crystal & space group & functional & remark & result & measured \\
\hline
MgAl$_2$SiC$_3$ & P2$_1$/c & HSEsol & - & computed smallest direct gap 1.93 eV; calculated density 2.97 g/cm^3; formation energy with respect to competing phases 77 meV atom⁻¹ & - \\
Sm(CN$_2$)Cl & P2$_1$/m & HSE06 hybrid DFT & 4f levels left out & computed smallest direct gap 4.90 eV; computed E$_g$ (with SOC) 4.55 eV & - \\
KTaMoO$_6$ & Pnma & HSE06 hybrid DFT & - & computed smallest direct gap 4.04 eV; computed E$_g$ (with SOC) 3.97 eV; calculated density 4.61 g/cm^3; formation energy with respect to competing phases 8 meV atom⁻¹ & - \\
chalcopyrite AgGaS2 & I-42d & PBE0 & - & computed smallest direct gap 2.90 eV; calculated density 4.62 g/cm^3; formation energy with respect to competing phases -91 meV atom⁻¹ & band gap = 2.68 eV (chalcopyrite), density = 4.72 g/cm³ (chalcopyrite, X-ray) \\
Y$_3$SiO$_5$N & Cmc2$_1$ & HSE06 hybrid DFT & - & computed smallest direct gap 4.84 eV; computed E$_g$ (with SOC) 4.81 eV & - \\
RbNaCdTe$_2$ & Cmc2$_1$ & HSE06 hybrid DFT & - & computed smallest direct gap 2.11 eV & - \\
InAl$_3$P$_4$ & Pmc2$_1$ & HSE06 hybrid DFT & - & computed smallest direct gap 2.55 eV & - \\
w-BN & - & HSE06 hybrid DFT & - & computed smallest direct gap 9.95 eV & BN (hexagonal (layered), P63/mmc): smallest direct gap = 6.42 eV (film, 300 K, photocurrent excitation spectroscopy) \\
N-Nb$_2$O$_5$ & - & HSE06 hybrid DFT & - & computed smallest direct gap 3.37 eV & Nb2O5 (orthorhombic, Pbam): band gap = 3.5 eV \\
stannite Cu$_2$ZnGeSe$_4$ & I-42m & HSE06 hybrid DFT & - & computed smallest direct gap 0.88 eV; computed E$_g$ (with SOC) 0.80 eV; calculated density 5.45 g/cm^3; formation energy with respect to competing phases 7 meV atom⁻¹ & density = 5.52 g/cm³ (stannite, X-ray); Cu2ZnGeSe4 (phase not stated): band gap = 1.6 eV (direct); Cu2ZnGeSe4 (I-4): band gap = 1.38 eV (powder, diffuse reflectance) \\
ZnBe$_2$Te$_3$ & Cc & r2SCANh & - & computed smallest direct gap 3.26 eV; computed E$_g$ (with SOC) 2.58 eV; calculated density 5.29 g/cm^3; formation energy with respect to competing phases 11 meV atom⁻¹ & - \\
NaB9As2P8 & C222 & GGA-PBEsol & - & computed smallest direct gap 1.08 eV & - \\
CaTe$_2$O$_7$ & Imma & HSE06 hybrid DFT & - & computed smallest direct gap 2.63 eV & - \\
Mg2SnSiN4 & I-42m & HSE06 hybrid DFT & - & computed smallest direct gap 3.19 eV & - \\
Hf$_2$TaO$_5$N & P2$_1$/c & HSE06 hybrid DFT & - & computed smallest direct gap 4.48 eV; calculated density 10.35 g/cm^3; formation energy with respect to competing phases 30 meV atom⁻¹ & - \\
Y$_5$AgSe$_8$ & C2/m & HSE06 hybrid DFT & - & computed smallest direct gap 1.75 eV; computed E$_g$ (with SOC) 1.63 eV & - \\
Ba$_2$CuInO$_3$Te & P4/nmm & HSE06 hybrid DFT & - & computed smallest direct gap 0.84 eV; computed E$_g$ (with SOC) 0.61 eV & - \\
monoclinic double perovskite Sr$_2$CaMoO$_6$ & - & HSE06 hybrid DFT & - & computed smallest direct gap 3.83 eV; computed E$_g$ (with SOC) 3.78 eV & band gap = 2.7 eV (powder, diffuse reflectance), optical gap = 2.7 eV (at room temperature, from the onset of optical absorption) \\
pyrochlore Nd$_2$Zr$_2$O$_7$ & - & HSE06 hybrid DFT & 4f levels left out & computed smallest direct gap 5.16 eV & - \\
PrNdF$_6$ & P321 & HSE06 hybrid DFT & 4f levels left out & computed smallest direct gap 9.97 eV & - \\
Ba$_{12}$Zn$_{11}$PdZr$_2$S$_{28}$ & Cm & HSEsol & - & computed smallest direct gap 1.63 eV; computed E$_g$ (with SOC) 1.50 eV; calculated density 4.54 g/cm^3; formation energy with respect to competing phases 57 meV atom⁻¹ & - \\
K3YRh2Te6 & C2/m & HSE06 hybrid DFT & - & computed smallest direct gap 1.43 eV; computed E$_g$ (with SOC) 0.76 eV & - \\
Tl$_2$Si$_2$O$_5$ & Fm-3m & HSE06 hybrid DFT & - & computed smallest direct gap 4.03 eV; computed E$_g$ (with SOC) 3.93 eV; calculated density 4.72 g/cm^3; formation energy with respect to competing phases -19 meV atom⁻¹ & - \\
La$_3$O$_3$(O$_2$)$_2$ & C2/m & HSE06 hybrid DFT & - & computed smallest direct gap 2.61 eV & - \\